Computed values

Calculations on CsNbS3 (Cmc21, No. 36) with HSE06 yield a calculated band gap of 1.36 eV.
Calculations on AcCl (P63/mmc) with r²SCAN+rVV10 yield an average volume per atom of 29.1 Å³ per atom.
With HSE06+D3, we obtain for ZrSnS4 (P2/m, No. 10) a calculated band gap of 0.59 eV.
With r2SCAN, we obtain for AcB2C2 (I4/mcm, No. 140) a net magnetization of 0.00 Bohr magnetons per atom.
Calculations on NaAlSi2S6 (Cc, No. 9) (temperature: 300) with r2SCAN yield a r2SCAN Boltzmann-transport lattice thermal conductivity κl along the best-conducting direction at 300 K of 1.40 W/(m K), a κL (avg., isotopically pure, 300 K, r2SCAN-BTE) of 1.18 W/(m K), a four-phonon scattering fraction for heat-carrying modes at 300 K from the Boltzmann transport equation with r2SCAN of 17 % and a phonon mean-free-path at a normalised accumulated thermal conductivity of 0.5 at 300 K (Peierls–Boltzmann equation, r²SCAN) of 20.8 nm.
With HSE06 with spin-orbit coupling, we obtain for Cd3IBr5 (Pmn21) a Rashba parameter at the conduction band minimum (HSE06) of 0.13 eV Å, a HSE06 single-axis weight of the spin polarisation at the bottom of the conduction band of 69 %, a HSE06 overall share of conduction-band-edge spins along a single axis of 69 %, a valley splitting at the valence band maximum (HSE06) of 0.000 meV and a direct–fundamental bandgap difference ΔEg in HSE06 with SOC of 0.01 eV.
Calculations on NaLi3Hg2 (P6/mmm, No. 191) with r2SCAN yield a net magnetization of 0.00 Bohr magnetons per atom.
Calculations on NaHg2 (P6/mmm, No. 191) with r2SCAN yield an average volume per atom of 24.3 Å³ per atom. In experiments on NaHg2 (P6/mmm), the volume is 23.58 Å³/atom (diffraction).
With r2SCAN, we obtain for Cs2SnTe5 (I4/mcm, No. 140) a net magnetization of 0.00 Bohr magnetons per atom.
Calculations on Zr3W2NiSi3 (Amm2, No. 38) with r2SCAN yield a net magnetization of 0.00 Bohr magnetons per atom.
Calculations on double perovskite Ba2CdTeO6 with a calculation of effective masses (r²SCAN on HSE06's structure, without spin-orbit coupling) yield a hole effective mass in the lightest direction of 2.52 mₑ, a hole effective mass in the heaviest direction of 2.52 mₑ, an energy separation between the highest and second-highest valence bands at the VBM k-point of 0.00 eV, a smallest splitting between the lowest and next conduction bands near the conduction band minimum of 3.46 eV, a smallest separation ΔE_min to the next band for near-edge hole states of 0.00 eV and a mean m* of the heavier charge carrier (r²SCAN) of 2.52 mₑ.
With r2SCAN, we obtain for CdPdIr2O6 (Cmmm, No. 65) a planar-surface αs of 69 % and a luminous transmittance in daylight (200 nm film) of 3 %.